DFT results

| compound | space group | case | method | result | experiment |
|---|---|---|---|---|---|
| Ni4GeSi3 | Amm2 | +1.5% biaxial strain in the (001) plane | PBEsol | volume per atom 12.0 Å³ per atom | - |
| cubic CoFe | Pm-3m, #221 | using the FePd cell parameters | PBE | magnetization M 2.40 Bohr magnetons per atom | unstrained CoFe (phase not stated): saturation moment per atom 2.4 μB (293 K) |
| orthorhombic In2ScYN4 | Pmm2, #25 | +1.6% strain applied along the [100] axis | HSE06 | computed minimum direct band gap 2.331 eV | - |
| rhombohedral TiLaO3 | R-3c, #167 | pressure: 2 GPa | PBE | volume per atom 12.3 Å³ per atom | TiLaO3 (Pm-3m) at ambient pressure: volume 12.05 Å³/atom (diffraction) |
| rhombohedral NbAlCd2S6 | R3, #146 | (11-20) biaxial strain, ε = +0.75% | PBE | out-of-plane strain ε_⊥ for the (11-20) orientation -0.539 % | - |
| 14H-SiC | - | -0.8% strain applied along the [11-20] axis | Tersoff (force field) | volume per atom 10.0 Å³ per atom | unstrained SiC (P3m1): volume 10.35 Å³/atom (diffraction) |
| orthorhombic MnLuGe | Pnma, #62 | - | PBE | unit-cell parameter a 6.879 Å; b 4.055 Å; c 7.875 Å | - |
| orthorhombic YSbO4 | Cmmm, #65 | pressure: 7.5 GPa | LDA | computed band gap 1.26 eV | - |